Computed values

Q: What does DFT (r2SCAN) give for rhombohedral Ca1 La8 Pd6 (#148)?
A: The density is 7.06 g/cm³, the energy above the convex hull of competing phases is 14 meV/atom, the cohesive energy is 4.55 eV/atom and the density of states at the Fermi level is 1.03 per eV per atom.

Q: What does RPBE give for cubic C8 Ti7 W1(100) (#225) (slab: large)?
A: The adsorption energy of atomic hydrogen at the GGA-RPBE level is -0.23 eV.

Q: What does DFT (r2SCAN) give for hexagonal B1 Ge2 Ni6(10-10) (#189) (no spin)?
A: The WF is 4.90 eV.

Q: What does DFT (r2SCAN) give for trigonal B3 Ir1 Nb2 (#164)?
A: The density is 10.36 g/cm³, the energy above the convex hull of competing phases is 150 meV/atom, the cohesive energy is 7.03 eV/atom and the density of states at the Fermi level is 0.45 per eV per atom.

Q: What does r2SCAN+U give for α-Cu3V2O8(1-10) (#2)?
A: The γ_surf is 0.60 J m⁻².

Q: What does hybrid DFT (HSE06) give for LuO(OH) (Pnma)?
A: The calculated band gap is 5.57 eV.

Q: What does DFT (r2SCAN) give for tetragonal N2 Te1 Zr2 (#137)?
A: The incompressibility is 119 GPa.

Task: estimate the r2SCAN+rVV10 result for orthorhombic Ge1 Li4 Se3 Te1 (#31).
Answer: density 3.61 g/cm³, energy above the convex hull of competing phases 18 meV/atom and cohesive energy 3.36 eV/atom

Task: estimate the r2SCAN, with the LDA for the positron result for orthorhombic B1 Pt1 Re5 (#63).
Answer: positron bulk lifetime τb 95 ps

Task: estimate the DFT (r2SCAN) result for orthorhombic C1 Ti3 (#71).
Answer: volume per atom 14.6 Å^3/atom

Q: What does DFT (r2SCAN) give for orthorhombic Ge1 Hf1 Ir1(112) (#62)?
A: The γ_surf is 1.72 J m⁻².

Task: estimate the DFT (r2SCAN) result for monoclinic Fe7 Mn2 Si3 (#11).
Answer: formation enthalpy -0.19 eV/atom

Task: estimate the DFT (r2SCAN) result for rhombohedral Mg5 Ni2 Sb2 Te4 Zn1(0001) (#160) (remark: on the first side of (0001), next to Ni).
Answer: transition-state (TS) energy for H2 splitting at the r2SCAN level -0.56 eV

Task: estimate the DFT (r2SCAN) result for tetragonal Cu2 Gd4 O1 (#139).
Answer: modulus of elasticity in shear 26 GPa and tensile modulus 71 GPa

Q: What does hybrid DFT (HSE06) give for HgSO4 (Pmn21)?
A: The volume per atom is 13.2 Å^3/atom.
In the lab, it shows a volume of 12.59 Å³/atom (diffraction).

Q: What does r2SCAN+rVV10 give for TcIn15Al16Sb31Se (Cm)?
A: The volume per atom is 31.5 Å^3/atom.

Q: What does DFT (r2SCAN) give for trigonal C1 Hg1 Nb2(0001) (#164)?
A: The r²SCAN adsorption energy E_ads of molecularly adsorbed H2O is -0.21 eV.

Task: estimate the DFT (r2SCAN) result for orthorhombic Al1 Mg1 O6 Si1 Y1 (#73).
Answer: formation enthalpy -3.34 eV/atom

Task: estimate the DFT (r2SCAN) result for orthorhombic As4 Sc5 Te1 (#71).
Answer: density 5.04 g/cm³, energy above the convex hull of competing phases 31 meV/atom, cohesive energy 4.94 eV/atom and density of states at the Fermi level 0.21 per eV per atom

Q: What does DFT (r2SCAN) give for CaMgTiO4 (Pnma)?
A: The density is 3.20 g/cm³, the energy above the convex hull of competing phases is 68 meV/atom and the cohesive energy is 6.08 eV/atom.

Q: What does DFT (r2SCAN) give for hexagonal Al3 Os1 Zr2 (#194) (remark: the magnetic order is undecided)?
A: The maximum local magnetic moment is 0.16 μ_B, the Js is 0.05 T, the spin polarization ratio at the Fermi energy (absolute value) is 25 % and the magnetic energy difference ΔE = E_other − EFM (lowest-energy other order) is 2 meV per magnetic atom.

Q: What does DFT (r2SCAN) give for monoclinic Ag20 Bi3 F31 O1 Tc1(010) (#8) (remark: perhaps lowered by a distortion)?
A: The γ_surf is 0.61 J m⁻².

Q: What does r2SCAN+rVV10 give for monoclinic C1 Hf2 I2(20-1) (#11)?
A: The γ_surf is 0.14 J m⁻².

Q: What does hybrid DFT (HSE06) give for triclinic Fe1 O14 P4 Ru1 Zn2 (#2)?
A: The calculated smallest direct gap is 3.46 eV.

Q: What does DFT (r2SCAN) give for rhombohedral Mo3 O12 Sc2 (#167)?
A: The magnetic moment is 0.00 μB/atom.

Task: estimate the DFT (r2SCAN) result for orthorhombic Fe2 Ni1 Pd1 (#51).
Answer: density 9.11 g/cm³, cohesive energy 4.59 eV/atom and density of states at the Fermi level 0.445 per eV per atom

Q: What does r2SCAN+U give for V5Mo2O19 (Pm) (remark: the magnetic order is undecided)?
A: The magnetic moment is 0.04 μB/atom.

Q: What does DFT (r2SCAN) give for trigonal Cr1 La1 O6 Te1 (#163)?
A: The density is 5.71 g/cm³, the energy above the convex hull of competing phases is -32 meV/atom and the cohesive energy is 5.32 eV/atom.

Q: What does hybrid DFT (HSE06) give for orthorhombic In1 N1 O4 (#39)?
A: The calculated smallest direct gap is 3.43 eV and the bandgap calculated with spin–orbit coupling (SOC) is 3.38 eV.

Task: estimate the r2SCAN, with faces that a learned potential relaxed and DFT didn't result for Ti6C5 (C2/m).
Answer: energy of formation of a 5 nm nanocrystal based on surface slabs optimised with an ML potential instead of DFT -0.748 eV/atom

Task: estimate the G0W0@r2SCAN result for Sr2AlO3F (P4/nmm).
Answer: calculated G0W0 band gap 6.25 eV

Q: What does DFT (r2SCAN) give for a neutral O vacancy in RbBa7Sc4Nb4O24 (P-4m2) (O-rich)?
A: The defect formation enthalpy ΔHf is 0.18 eV.